ZrS3 in P21/m, -1% biaxial strain in the (001) plane by MACE-MPA-0+D3(BJ) (machine-learned potential) (remark: without LO-TO splitting) -> top zone-centre optical mode 490 cm⁻¹ [experiment: unstrained ZrS3 (P21/m): highest zone-centre phonon = 530 cm⁻¹ (Raman)]
YTaO₄ in P2₁ by MACE-MPA-0 (machine-learned potential) (remark: without LO-TO splitting) -> top zone-centre optical mode 761 cm⁻¹ [experiment: YTaO4 (M fergusonite (monoclinic)): highest zone-centre phonon = 825 cm⁻¹ (Raman-active modes only, Raman spectroscopy)]
CaB6 in Pm-3m by PET-MAD-S 1.6 (machine-learned potential) (remark: without LO-TO splitting) -> top zone-centre optical mode 1168 cm⁻¹ [experiment: highest zone-centre phonon = 1279 cm⁻¹ (powder, Raman at ambient pressure)]
hexagonal-diamond Ge in P63/mmc, +1.6% uniaxial strain along [11-20] by PET-OMat-S (machine-learned potential) (remark: without LO-TO splitting) -> top zone-centre optical mode 274 cm⁻¹ [experiment: unstrained Ge (4-layer polytype, P63/mmc): highest zone-centre phonon = 299 cm⁻¹ (powder, Raman)]
In₃AlSb₃As in R3m by PET-MAD-S 1.6 (machine-learned potential) (remark: without LO-TO splitting) -> top zone-centre optical mode 304 cm⁻¹
cinnabar (HgS), (0001) in-plane biaxial strain of -2% by PBE+D3(BJ) (remark: without LO-TO splitting) -> top zone-centre optical mode 319 cm⁻¹ [experiment: unstrained HgS (P3121): highest zone-centre phonon = 342 cm⁻¹ (Raman and infrared spectroscopy)]
Al₂NP in P3m1, at 5 GPa by PET-OMAD-S+D3(BJ) (machine-learned potential) (remark: without LO-TO splitting) -> top zone-centre optical mode 752 cm⁻¹
GaS, two-dimensional (2D) nanosheet, uniaxial ΔL/L0 = +6% along the in-plane direction orthogonal to a shortest lattice vector by DFT (r2SCAN) (remark: without LO-TO splitting) -> top zone-centre optical mode 350 cm⁻¹
Ge₅C₃ in P3m1 by PET-OMat-S (machine-learned potential) (remark: without LO-TO splitting) -> top zone-centre optical mode 902 cm⁻¹
MgSnN₂ in R3m by MACE-MPA-0 (machine-learned potential) (remark: without LO-TO splitting) -> top zone-centre optical mode 633 cm⁻¹
Ta₂WCN₂ in P6̄m2 by PET-OMat-S (machine-learned potential) (remark: without LO-TO splitting) -> top zone-centre optical mode 684 cm⁻¹
Ti₄C₃N in Pm3̄m, [001] axis strained uniaxially by +1.5% by GFN1-xTB (tight binding) (remark: without LO-TO splitting) -> top zone-centre optical mode 545 cm⁻¹
CuInSSe in Pmm2 by DFT (r2SCAN) (remark: without LO-TO splitting) -> top zone-centre optical mode 282 cm⁻¹
AlPS₂Te₂ in C2, (001) in-plane biaxial strain of +3% by PET-OMAD-S+D3(BJ) (machine-learned potential) (remark: without LO-TO splitting) -> top zone-centre optical mode 505 cm⁻¹
wurtzite CuCl in P63mc, -2% uniaxial strain along [1-100] by PET-OMat-S+D3(BJ) (machine-learned potential) (remark: without LO-TO splitting) -> top zone-centre optical mode 278 cm⁻¹ [experiment: unstrained CuCl (F-43m): highest zone-centre phonon = 173 cm⁻¹ (single crystal, 80 K, Raman)]
Pb₂SbNbTe₆ in P3̄m1 by PET-OMat-S (machine-learned potential) (remark: without LO-TO splitting) -> top zone-centre optical mode 149 cm⁻¹
SnSSe, two-dimensional (2D) nanosheet by revPBE (remark: without LO-TO splitting) -> top zone-centre optical mode 306 cm⁻¹
Si₃H, two-dimensional (2D) nanosheet by DFT (LDA) (remark: without LO-TO splitting) -> top zone-centre optical mode 2102 cm⁻¹
Ga₃PAs₂ in Imm2, at the lattice parameters of In₃PAs₂ by PET-OMAD-S (machine-learned potential) (remark: without LO-TO splitting) -> top zone-centre optical mode 261 cm⁻¹
La₃FeAl₂O₉ in P4/mmm by SevenNet-0 (machine-learned potential) (remark: without LO-TO splitting) -> top zone-centre optical mode 686 cm⁻¹
MoSe₂, two-dimensional (2D) nanosheet by CHGNet 0.3.0 (machine-learned potential) (remark: without LO-TO splitting) -> top zone-centre optical mode 284 cm⁻¹
Hf4ZrS10 in C2/m by SevenNet-l3i5 (machine-learned potential) (remark: without LO-TO splitting) -> top zone-centre optical mode 353 cm⁻¹
AuInSeTe in P3m1 by PBE+D3 (remark: without LO-TO splitting) -> top zone-centre optical mode 213 cm⁻¹
SnGeO4 in Cmmm, +3% uniaxial strain along [001] by PET-MAD-S 1.6 (machine-learned potential) (remark: without LO-TO splitting) -> top zone-centre optical mode 794 cm⁻¹
willemite-II Si3N4 in I-43d by DFT (PBEsol) (remark: without LO-TO splitting) -> top zone-centre optical mode 921 cm⁻¹ [experiment: Si3N4 (beta, P63/m): highest zone-centre phonon = 1045 cm⁻¹ (ceramic, 300 K, micro-Raman)]
Li₂LaAl in Fm3̄m by RPBE+D3 (remark: without LO-TO splitting) -> top zone-centre optical mode 314 cm⁻¹
CdHgTe₂ in P3m1, [112̄0] axis strained uniaxially by +1% by DFT (PBE) (remark: without LO-TO splitting) -> top zone-centre optical mode 133 cm⁻¹
InB₅N₃P₃ in Amm2 by PBE+D3(BJ) (remark: without LO-TO splitting) -> top zone-centre optical mode 1619 cm⁻¹
rock-salt TiN in Fm-3m, +1% uniaxial strain along [001] by MEAM (force field) (remark: without LO-TO splitting) -> top zone-centre optical mode 483 cm⁻¹
Mg₂SnSiN₄ in I4̄ by PET-OMAD-S+D3(BJ) (machine-learned potential) (remark: without LO-TO splitting) -> top zone-centre optical mode 774 cm⁻¹
epsilon-TiH2 in I4/mmm by PET-OMat-S (machine-learned potential) (remark: without LO-TO splitting) -> top zone-centre optical mode 1307 cm⁻¹
ScInN₂ in P4/mmm by DFT (PBEsol) (remark: without LO-TO splitting) -> top zone-centre optical mode 508 cm⁻¹